Relaxed structures from a DFT study of interstitial P in AlN (P63mc)

They can include metastable forms, forms that only their symmetry keeps from distorting, and reference structures, such as a clean host or a free molecule. Many lattices were held, and may come from another functional.

A supercell with the defect (36 Al, 36 N and 1 P atoms, charge +5), relaxed in r2SCAN:
73
Lattice="9.3154 0 0 4.6577 8.0673 0 0 0 9.952" pbc="T T T"
Al 3.215 1.848 0.046
Al 6.174 1.798 0.002
Al 4.654 4.48 0.038
Al 10.971 4.55 0.046
Al 12.407 7.137 0.002
Al 7.625 4.54 0.06
Al 6.191 7.022 0.06
Al 1.592 0.86 1.857
N 3.138 1.811 1.939
N 6.181 1.804 1.893
Al 9.304 3.638 1.857
N 4.651 4.477 1.93
N 7.712 4.499 1.942
N 10.901 4.5 1.939
N 6.2 7.117 1.942
N 12.416 7.139 1.893
N 9.299 7.161 1.897
Al 7.649 0.83 2.353
N 9.335 1.803 2.35
Al 4.671 0.87 2.484
Al 3.124 3.596 2.513
Al 6.19 3.586 2.526
Al 4.648 6.257 2.526
Al 10.852 6.299 2.484
Al 7.767 6.277 2.555
P 9.309 1.789 4.033
N 7.898 0.975 4.324
N 4.722 0.881 4.385
N 3.102 3.584 4.418
N 6.234 3.591 4.415
N 4.673 6.293 4.416
N 10.886 6.339 4.385
N 7.764 6.276 4.453
N 1.354 1.078 4.664
N 9.373 3.323 4.664
Al 3.219 1.784 4.863
Al 10.917 4.585 4.863
Al 6.246 1.83 4.99
Al 4.683 4.496 4.996
Al 7.754 4.456 5.047
Al 6.183 7.176 5.047
Al 9.315 7.171 5.002
Al 12.47 7.183 4.99
Al 10.476 2.463 6.096
N 2.949 1.808 6.841
N 10.804 4.339 6.841
N 6.211 1.789 6.866
N 4.649 4.476 6.878
N 7.747 4.478 6.943
N 6.2 7.158 6.943
N 9.302 7.162 6.883
N 12.418 7.173 6.866
Al 4.663 0.885 7.443
Al 10.861 6.285 7.443
Al 7.706 0.864 7.496
N 9.401 1.841 7.466
Al 3.157 3.616 7.513
Al 6.186 3.582 7.487
Al 4.643 6.255 7.487
Al 7.757 6.271 7.479
Al 1.668 0.711 7.765
Al 9.213 3.777 7.765
N 4.641 0.895 9.327
N 10.858 6.262 9.327
N 7.708 0.866 9.421
Al 9.279 1.772 9.422
N 3.108 3.588 9.372
N 6.185 3.578 9.372
N 4.638 6.257 9.372
N 7.757 6.272 9.364
N 1.578 0.865 9.692
N 9.3 3.624 9.692
Al 9.304 7.164 9.948

A supercell with the defect (96 Al, 96 N and 1 P atoms, charge +5), relaxed in r2SCAN:
193
Lattice="12.4205 0 0 6.2102 10.7565 0 0 0 14.928" pbc="T T T"
Al 6.232 1.795 0.009
Al 4.695 4.504 0.014
Al 7.742 4.488 0.018
Al 6.205 7.15 0.018
Al 9.313 7.169 0.031
Al 12.415 7.191 0.009
Al 15.538 7.189 0.009
Al 10.883 9.845 0.009
Al 13.967 9.857 0.005
Al 1.584 0.873 1.769
Al 12.416 3.624 1.769
N 3.142 1.811 1.877
N 6.219 1.797 1.908
N 9.294 1.809 1.882
N 4.668 4.488 1.913
N 7.765 4.484 1.917
N 10.832 4.494 1.867
N 14.008 4.504 1.877
N 6.213 7.171 1.917
N 9.321 7.174 1.933
N 12.412 7.171 1.904
N 15.534 7.176 1.908
N 7.756 9.822 1.868
N 17.081 9.833 1.882
N 10.864 9.852 1.904
N 13.976 9.862 1.911
N 12.44 1.804 2.319
Al 10.748 0.827 2.354
Al 4.692 0.875 2.457
Al 7.753 0.893 2.494
Al 3.128 3.599 2.457
Al 6.219 3.589 2.499
Al 9.304 3.595 2.499
Al 4.665 6.281 2.499
Al 7.765 6.276 2.506
Al 10.871 6.276 2.509
Al 13.972 6.315 2.457
Al 6.213 8.949 2.499
Al 9.318 8.966 2.509
Al 12.421 8.964 2.494
Al 15.518 8.957 2.494
P 12.424 1.795 4.005
N 11.011 0.979 4.304
N 4.701 0.871 4.362
N 7.824 0.907 4.397
N 3.095 3.58 4.376
N 6.218 3.584 4.397
N 9.351 3.585 4.397
N 10.893 6.228 4.411
N 4.66 6.282 4.398
N 7.77 6.278 4.402
N 13.973 6.325 4.362
N 6.227 8.995 4.397
N 9.288 9.009 4.411
N 12.427 8.967 4.395
N 15.565 9.011 4.397
N 1.371 1.082 4.604
N 12.49 3.336 4.605
Al 3.226 1.782 4.852
Al 14.024 4.592 4.852
Al 6.253 1.797 4.979
Al 9.341 1.829 5.016
Al 4.684 4.497 4.986
Al 7.771 4.489 4.988
Al 10.865 4.451 5.05
Al 6.22 7.175 4.988
Al 9.315 7.171 4.989
Al 12.409 7.188 4.991
Al 15.551 7.206 4.979
Al 10.876 9.842 4.991
Al 7.735 9.872 5.049
Al 13.984 9.866 4.987
Al 17.122 9.864 5.016
Al 13.606 2.477 6.041
N 2.938 1.815 6.816
N 13.909 4.326 6.816
N 6.183 1.787 6.87
N 9.347 1.787 6.898
N 4.639 4.471 6.88
N 7.759 4.473 6.882
N 10.855 4.48 6.939
N 6.201 7.172 6.882
N 9.311 7.168 6.883
N 12.414 7.153 6.883
N 15.508 7.15 6.87
N 7.755 9.85 6.939
N 10.849 9.863 6.883
N 13.969 9.858 6.876
N 17.09 9.89 6.898
N 12.476 1.825 7.27
Al 4.642 0.888 7.461
Al 7.757 0.889 7.471
Al 3.141 3.607 7.541
Al 6.21 3.583 7.472
Al 9.289 3.586 7.512
Al 4.655 6.276 7.472
Al 7.755 6.27 7.476
Al 10.848 6.289 7.497
Al 13.958 6.266 7.461
Al 6.197 8.94 7.512
Al 9.318 8.94 7.497
Al 12.42 8.964 7.473
Al 15.516 8.963 7.471
Al 10.875 0.9 7.563
Al 1.539 0.751 7.751
Al 12.288 3.646 7.751
N 4.626 0.906 9.351
N 7.753 0.896 9.361
N 3.087 3.575 9.409
N 6.2 3.582 9.361
N 9.311 3.586 9.404
N 13.966 6.243 9.351
N 4.649 6.267 9.361
N 7.756 6.271 9.368
N 10.86 6.27 9.391
N 6.208 8.96 9.404
N 9.307 8.959 9.391
N 12.414 8.96 9.363
N 15.52 8.956 9.361
N 10.863 0.894 9.48
N 1.563 0.867 9.594
N 12.4 3.609 9.594
Al 6.204 1.793 9.947
Al 15.523 7.166 9.947
Al 3.134 1.796 10.044
Al 9.281 1.793 9.984
Al 4.67 4.489 9.97
Al 7.742 4.485 9.966
Al 13.99 4.505 10.044
Al 6.203 7.151 9.966
Al 9.301 7.163 9.967
Al 12.415 7.172 9.958
Al 17.062 9.83 9.984
Al 10.866 9.855 9.958
Al 13.966 9.856 9.952
Al 12.404 1.783 10.057
Al 10.809 4.517 10.054
Al 7.764 9.791 10.054
N 6.206 1.795 11.844
N 15.525 7.166 11.844
N 13.97 9.858 11.849
N 3.131 1.799 11.937
N 9.285 1.799 11.873
N 4.664 4.485 11.856
N 7.748 4.486 11.858
N 10.84 4.499 11.945
N 13.991 4.501 11.937
N 6.207 7.156 11.858
N 9.304 7.164 11.858
N 12.42 7.17 11.855
N 7.763 9.827 11.945
N 17.068 9.831 11.873
N 10.867 9.86 11.855
N 12.429 1.798 12.171
Al 1.646 0.838 12.446
Al 10.753 0.83 12.431
Al 7.736 0.886 12.443
Al 6.21 3.584 12.446
Al 12.417 3.696 12.446
Al 4.657 6.275 12.446
Al 15.503 8.946 12.443
Al 12.424 8.966 12.441
Al 4.702 0.879 12.458
Al 3.144 3.608 12.464
Al 9.269 3.586 12.457
Al 7.756 6.271 12.457
Al 10.856 6.316 12.458
Al 13.98 6.322 12.458
Al 6.187 8.923 12.457
Al 9.346 8.933 12.458
Al 12.385 1.772 14.245
N 4.691 0.881 14.347
N 7.755 0.887 14.339
N 3.142 3.607 14.345
N 6.211 3.581 14.348
N 9.283 3.58 14.341
N 4.654 6.278 14.348
N 10.865 6.304 14.345
N 13.977 6.311 14.347
N 6.189 8.938 14.342
N 9.34 8.946 14.345
N 12.424 8.966 14.34
N 15.514 8.962 14.339
N 10.819 0.868 14.362
N 7.766 6.277 14.361
N 1.567 0.891 14.559
N 12.423 3.601 14.559
Al 3.222 1.845 14.888
Al 9.271 1.801 14.915
Al 10.754 4.547 14.887
Al 14.077 4.557 14.888
Al 7.763 9.729 14.887
Al 17.063 9.817 14.915

A supercell with the defect (36 Al, 36 N and 1 P atoms, charge +5), relaxed in HSE06 with r2SCAN's correction to the forces for the k-mesh:
73
Lattice="9.3133 0 0 4.6567 8.0656 0 0 0 9.9491" pbc="T T T"
Al 3.215 1.848 0.045
Al 6.173 1.798 0.001
Al 4.653 4.479 0.037
Al 10.969 4.548 0.046
Al 12.405 7.135 0.001
Al 7.624 4.539 0.06
Al 6.19 7.021 0.06
Al 1.594 0.86 1.864
N 3.137 1.811 1.938
N 6.179 1.804 1.892
Al 9.303 3.639 1.864
N 4.65 4.477 1.929
N 7.711 4.498 1.942
N 10.899 4.499 1.939
N 6.199 7.117 1.942
N 12.414 7.137 1.892
N 9.297 7.159 1.896
Al 7.646 0.83 2.35
N 9.334 1.804 2.354
Al 4.67 0.87 2.483
Al 3.124 3.596 2.512
Al 6.189 3.585 2.524
Al 4.647 6.255 2.525
Al 10.85 6.298 2.483
Al 7.765 6.276 2.555
P 9.306 1.788 4.033
N 7.898 0.976 4.323
N 4.721 0.881 4.384
N 3.101 3.584 4.418
N 6.232 3.59 4.414
N 4.672 6.292 4.414
N 10.884 6.337 4.384
N 7.762 6.275 4.452
N 1.351 1.079 4.661
N 9.371 3.319 4.661
Al 3.218 1.785 4.862
Al 10.916 4.583 4.862
Al 6.244 1.83 4.988
Al 4.681 4.495 4.995
Al 7.752 4.455 5.045
Al 6.182 7.174 5.045
Al 9.313 7.169 5
Al 12.468 7.181 4.988
Al 10.471 2.461 6.094
N 2.947 1.807 6.839
N 10.8 4.337 6.839
N 6.209 1.788 6.863
N 4.648 4.475 6.876
N 7.746 4.477 6.941
N 6.198 7.157 6.941
N 9.299 7.16 6.88
N 12.415 7.171 6.863
Al 4.663 0.884 7.44
Al 10.858 6.285 7.44
Al 7.704 0.863 7.495
N 9.397 1.84 7.464
Al 3.156 3.614 7.509
Al 6.184 3.581 7.485
Al 4.642 6.253 7.484
Al 7.755 6.269 7.475
Al 1.667 0.711 7.763
Al 9.21 3.777 7.763
N 4.64 0.895 9.323
N 10.856 6.261 9.323
N 7.708 0.866 9.419
Al 9.278 1.772 9.422
N 3.108 3.587 9.368
N 6.184 3.578 9.369
N 4.638 6.256 9.369
N 7.755 6.27 9.361
N 1.578 0.865 9.688
N 9.299 3.624 9.688
Al 9.301 7.162 9.945

A supercell with the defect (36 Al, 36 N and 1 P atoms, charge +5), relaxed in PBEsol with r2SCAN's correction to the forces for the k-mesh:
73
Lattice="9.3391 0 0 4.6695 8.0879 0 0 0 9.9644" pbc="T T T"
Al 3.224 1.853 0.049
Al 4.665 4.491 0.036
Al 11 4.562 0.049
Al 7.643 4.552 0.062
Al 6.207 7.039 0.062
Al 1.599 0.86 1.875
N 6.191 1.812 1.893
Al 9.327 3.65 1.874
N 4.662 4.488 1.932
N 10.93 4.512 1.95
N 9.321 7.178 1.897
N 12.448 7.151 1.893
N 3.147 1.817 1.95
N 7.729 4.512 1.95
N 6.216 7.132 1.951
Al 7.665 0.831 2.339
N 9.354 1.805 2.34
Al 4.684 0.87 2.486
Al 3.133 3.606 2.519
Al 6.203 3.595 2.529
Al 4.658 6.271 2.53
Al 10.879 6.317 2.486
Al 7.787 6.293 2.56
P 9.329 1.791 4.033
N 7.914 0.976 4.325
N 4.74 0.881 4.391
N 3.111 3.594 4.429
N 6.249 3.6 4.422
N 4.685 6.309 4.422
N 10.915 6.362 4.391
N 7.784 6.292 4.46
N 1.36 1.079 4.661
N 9.396 3.335 4.661
Al 3.228 1.786 4.862
Al 10.944 4.599 4.862
Al 6.264 1.833 4.995
Al 4.695 4.508 5.002
Al 7.776 4.468 5.048
Al 6.201 7.196 5.049
Al 9.339 7.189 5.009
Al 12.502 7.204 4.995
Al 10.502 2.469 6.102
N 2.957 1.81 6.847
N 10.829 4.35 6.847
N 6.228 1.793 6.875
N 4.662 4.488 6.888
N 7.768 4.488 6.949
N 6.215 7.178 6.949
N 9.325 7.18 6.892
N 12.45 7.192 6.875
Al 4.672 0.889 7.447
Al 10.889 6.297 7.447
Al 7.729 0.868 7.508
N 9.425 1.846 7.482
Al 3.165 3.625 7.519
Al 6.202 3.591 7.493
Al 4.655 6.272 7.493
Al 7.776 6.286 7.483
Al 1.675 0.712 7.782
Al 9.237 3.791 7.782
N 4.652 0.897 9.336
N 10.884 6.277 9.336
N 7.728 0.868 9.44
N 3.115 3.597 9.384
N 6.201 3.588 9.382
N 4.651 6.273 9.382
N 7.777 6.288 9.374
Al 9.304 1.777 9.454
N 1.586 0.866 9.714
N 9.325 3.637 9.714
Al 6.186 1.804 9.962
Al 9.327 7.182 9.956
Al 12.438 7.152 9.962
